At the DFT (PBEsol) level, Pd₄AuSn (space group C2/m) (-1.5% [001] uniaxial strain) shows a mean atomic volume of 15.6 Å³ per atom.

At the mBEEF level, Hg₃Ga₃Sb₂AsTe₃ (space group Cm) (remark: doubtful: it includes the strain energy of another functional's geometry) shows a ΔE_mix vs. R3m HgGaSbTe and R3m HgGaAsTe of -0.233 meV per atom.

At the DFT (r2SCAN) level, LiInRuH₆ (space group P312) shows a mean atomic volume of 9.9 Å³ per atom.

At the DFT (PBEsol) level, CaInBi₂ (space group C2/m) shows an electronic DOS in a window of about ±0.4 eV centered on the Fermi energy of 0.447 states/eV per atom and a highest zone-center phonon frequency of the computed cell of 158.7 cm⁻¹.

At the DFT (PBEsol) level, Mg2In (space group I4/mmm) shows a heat of formation of -0.07 eV per atom.

According to PET-OMat-S (machine-learned potential), RuNiAgAl₂ (space group I4mm) ((001) plane strained biaxially by +0.75%) has a mean atomic volume of 14.0 Å³ per atom.

According to DFT (r2SCAN), sulvanite-type copper vanadium telluride (space group P4̄3m) has a Voigt–Reuss–Hill shear modulus of 20.81 GPa, a Hill-averaged Young's modulus of 51.65 GPa, a C11 of 60.37 GPa, a C12 of 19.67 GPa and a C44 of 21.12 GPa.

At the DFT (PBEsol) level, Cd₄SnSe₅ (space group I4/mmm) shows an electronic DOS in a window of about ±0.2 eV centered on the Fermi energy of 0.192 states/eV per atom, a Voigt–Reuss–Hill shear modulus of 27.49 GPa, a Hill-averaged Young's modulus of 72.53 GPa, a C11 of 99.18 GPa, a C12 of 61.47 GPa and a C13 of 39.67 GPa.

According to HISS, MnPt₅ (space group Cmmm) has a softest optical mode frequency at q = 0 (negative if unstable) of 101.2 cm⁻¹.

According to TM, YVO4 (space group P4/nbm) has a mean atomic volume of 11.7 Å³ per atom. As measured, YVO4 (I41/amd) has a volume of 13.28 Å³/atom (diffraction).

According to DFT (PBEsol), Li₂ZnAsS₄ (space group I4̄2m) (remark: doubtful: the cell is unstable against strain in DFT) has a C11 of 59.67 GPa, a C12 of 43.35 GPa, a C13 of 34.29 GPa, a C33 of 55.65 GPa and a C44 of 14.26 GPa.

At the hybrid DFT (HSE06) level, AlGa₂PAs₂ (space group I4̄m2) (+1% [100] uniaxial strain) shows a calculated electronic band gap of 2.06 eV.

According to DFT (r2SCAN), SrPtO₃ (space group Imma) has a mean atomic volume of 12.5 Å³ per atom.

According to DFT (r2SCAN), MgSc₂CAs (space group P4/mmm) (fixed MgSc₂CSb cell) has a c-axis resistivity–mean free path product of 19.13 10⁻¹⁶ Ω m².

According to rSCAN, Cd2AlBiO6 (space group R3) has a calculated electronic band gap of 1.21 eV.

At the vdW-DF3-opt1 level, Cs2KInCl6 (space group R-3) shows a heat of formation of -1.91 eV per atom.

According to DFT (r2SCAN), Cd3HgS2Se2 (space group R3m) has a hole conductivity effective mass (directional harmonic mean) of 0.192 m0.

At the hybrid DFT (HSE06) level, NiAs-type IrSn (at p = 1.5 GPa) shows a mean atomic volume of 19.1 Å³ per atom. Measurements on IrSn (P63/mmc) at ambient pressure find a volume of 19.05 Å³/atom (diffraction).

At the hybrid DFT (HSE06) level, ScTlGeBr₆ (space group P312) (fixed ScTlGeCl₆ cell) shows a calculated minimum direct band gap of 3.320 eV.

According to DFT (PBEsol), TaRu₅Si₄ (space group P4/mmm) (at p = 2 GPa) (remark: without LO-TO splitting) has a top zone-centre optical mode of 463 cm⁻¹.

According to r2SCAN+D3(BJ), silver gallium sulfide (AgGaS₂) (space group P3m1) has a mean atomic volume of 18.5 Å³ per atom. When AgGaS2 (I-42d) is measured, the volume is 21.30 Å³/atom (diffraction).

According to PBEsol+DMFT, vanadium diphosphide (VP₂) (space group C2/m) (+0.8% [001] uniaxial strain) has a largest local d moment surviving at long times in the paramagnet of 0.096 Bohr magnetons, a largest instantaneous d-electron local moment of 1.790 Bohr magnetons and a quasiparticle mass renormalization of 1.158.

At the vdW-DF-cx level, Pd₃B (space group P6₃22) shows a heat of formation of -0.24 eV per atom.

According to DFT (PBEsol), Pt2CdAl (space group P4/mmm) has an electronic DOS in a window of about ±0.2 eV centered on the Fermi energy of 0.293 states/eV per atom, a Voigt–Reuss–Hill shear modulus of 53.82 GPa, a Hill-averaged Young's modulus of 146.6 GPa, a C11 of 255.1 GPa, a C12 of 120.1 GPa and a C13 of 154.9 GPa.

At the DFT (r2SCAN) level, lutetium titanate (Lu₂Ti₂O₇) (space group C2/m) (+3% [001] uniaxial strain, lateral dimensions fixed) shows a softest optical mode frequency at q = 0 (negative if unstable) of 100.9 cm⁻¹.

According to DFT (PBEsol), layered lithium niobite ((112̄0) biaxial strain, ε_∥ = +2.4%, ε_⊥ = 0) has a calculated minimum direct band gap of 1.466 eV.

At the DFT (PBEsol) level, ilmenite nickel titanate (space group R3̄) (remark: not the ground state) shows a heat of formation of -2.13 eV per atom. When NiTiO3 (R-3) is measured, the formation enthalpy is -1202.4 kJ/mol (298 K).

According to DFT (r2SCAN), Ta₃C₂P (space group P6₃/mmc) (fixed Zr₃C₂P cell) has an average nearest-neighbor distance of 2.377 Å and an average distance from the Ta site to its first coordination shell of 2.338 Å.

According to DFT (r2SCAN), ordered Sr₀.₅Ca₀.₅Te (space group R3̄m) has a Voigt–Reuss–Hill shear modulus of 24.12 GPa, a Hill-averaged Young's modulus of 59.56 GPa, a C11 of 67.45 GPa, a C12 of 19.31 GPa and a C13 of 25.18 GPa.

According to DFT (r2SCAN), BaSrHf2O6 (space group R3) (at 10 GPa) has an a of 5.594 Å, a cell parameter along the c axis of 15.83 Å, a volumetric mass density of 7.874 g/cm3, an average nearest-neighbor distance of 2.114 Å, a shortest bond length from O to its first coordination sphere of 2.016 Å and a maximum first-shell bond length around oxygen of 2.127 Å.

At the GW (G0W0 from HSE06) level, ZrAuIn (space group F-43m) (on the lattice of TiAuIn) shows a calculated minimum direct band gap of 1.030 eV.

At the DFT (PBEsol) level, Ga₄NP₂Bi (space group Pmm2) shows a calculated electronic band gap of 0.00 eV.